First-principles data

Q: What does PBEsol give for Heusler Pd$_2$HfAl [Fm$\bar{3}$m]?
A: The unit-cell parameter a is 6.351 Å.
In experiments on Pd2HfAl (Fm-3m), a = 6.373 Å (polycrystal, powder X-ray diffraction).

Task: estimate the revTPSS result for TiB [Pnma].
Answer: volume 10.5 Å3/atom
As measured, it has a volume of 10.67 Å³/atom (diffraction).

Task: estimate the PBE0 result for PrLuSe$_3$ [Cmcm] (remark: 4f levels left out).
Answer: calculated min. direct gap 2.28 eV

Task: estimate the RPBE result for B2 RuAl.
Answer: incompressibility 195 GPa
Experiment gives RuAl (Pm-3m) a bulk modulus of 208 GPa.

Task: estimate the PBE+D3 result for h-HoMnO$_3$.
Answer: elastic stiffness c33 328 GPa, elastic stiffness c44 93.4 GPa and elastic stiffness c66 55.8 GPa

Q: What does r2SCAN give for kesterite-type Cu$_2$ZnSnS$_4$?
A: The unit-cell parameter a is 5.417 Å and the lattice parameter c is 10.832 Å.
Measurements on it find a = 5.427, c = 10.848 Å (kesterite, X-ray diffraction).

Q: What does BEEF-vdW give for ScPd [Pm-3m]?
A: The volume is 18.4 Å3/atom.
Experiment gives ScPd (Pm-3m) a volume of 17.69 Å³/atom (diffraction).

Q: What does AM05 give for bixbyite-type Tl$_2$O$_3$?
A: The unit-cell parameter a is 10.625 Å.
When it is measured, a = 10.59 Å (D5_3 (bixbyite type), diffraction).

Q: What does vdW-DF2 give for rock-salt LaS?
A: The unit-cell parameter a is 6.038 Å.
In the lab, LaS (Fm-3m) shows a = 5.84 Å (rock-salt).

Task: estimate the MS2 result for LaAu [Pnma].
Answer: volume 26.8 Å3/atom

Q: What does revPBE+D3 give for CsCuZrS3 [Cmcm]?
A: The calculated band gap is 0.61 eV.
In the lab, it shows a band gap of 1.42 eV (diffuse reflectance).

Q: What does HLE17 give for K2S [Fm-3m] (on the r2SCAN+rVV10 structure)?
A: The calculated band gap is 3.69 eV.

Task: estimate the PBE+U result for monoclinic ZnWO$_4$.
Answer: elastic stiffness c33 268 GPa, elastic stiffness c44 58.5 GPa and elastic stiffness c66 17.0 GPa

Task: estimate the r2SCAN0 result for B1 CaO.
Answer: ε$_{inf}$ 3.20
Measurements on it find an electronic permittivity of 3.28 (square of refractive index).

Task: estimate the OFR2 result for fluorite-type CoSi$_2$.
Answer: volume 12.5 Å3/atom
In experiments on it, the volume is 12.87 Å³/atom (diffraction).

Task: estimate the r2SCAN+D3 result for Rh$_2$TiSn [I4/mmm].
Answer: volume 15.3 Å3/atom

Q: What does LDA give for crednerite (CuMnO$_2$)?
A: The shear modulus of a randomly oriented polycrystal is 72.8 GPa, the isotropic modulus of elasticity E is 196 GPa, the orientation-averaged Poisson's ratio is 0.347, the elastic stiffness c11 is 279 GPa, the elastic stiffness c12 is 111 GPa and the elastic stiffness c13 is 177 GPa.

Task: estimate the LC-ωPBE result for In4Te3 [Pnnm] (on the r2SCAN+rVV10 structure).
Answer: calculated min. direct gap 4.09 eV
Experiment gives it a band gap of 0.48 eV (In4Se3 type, orthorhombic, direct).

Q: What does RPBE give for AlN [F-43m]?
A: The enthalpy of formation is -1.19 eV atom⁻¹.
Measurements on AlN (P63mc) find a formation enthalpy of -318 kJ/mol (298.15 K).

Task: estimate the r2SCANh result for corundum-type Mg4Ta2O9 [P-3c1].
Answer: unit-cell parameter a 5.145 Å and lattice parameter c 13.995 Å
Experimentally, it has a = 5.165, c = 14.046 Å (diffraction).

Q: What does vdW-DF2 give for chalcopyrite LiInTe$_2$?
A: The volume is 36.2 Å3/atom.

Task: estimate the LAK, under hydrostatic pressure result for geikielite (MgTiO3) [R-3].
Answer: incompressibility 177 GPa
When it is measured, the bulk modulus is 161 GPa (single crystal, high-pressure single-crystal X-ray diffraction).

Task: estimate the r2SCAN+rVV10 result for ZrSiO$_4$ [I4$_1$/amd].
Answer: atomization energy per atom 7.18 eV atom⁻¹

Q: What does G0W0@HSE06 give for Mn$_3$O$_4$ [I4$_1$/amd] (using the r2SCAN+U-optimized structure)?
A: The calculated min. direct gap is 3.39 eV.